Benchmark for LiUF5 (I41/a)

### Volume
| source | value | notes |
|---|---|---|
| expt. | 12.95 Å³/atom | diffraction |
| expt. | 12.83 Å³/atom | 100 K, diffraction |
| r2SCAN+U | 12.85 Å³/atom | calculated |
| r2SCAN+rVV10 | 12.64 Å³/atom | calculated |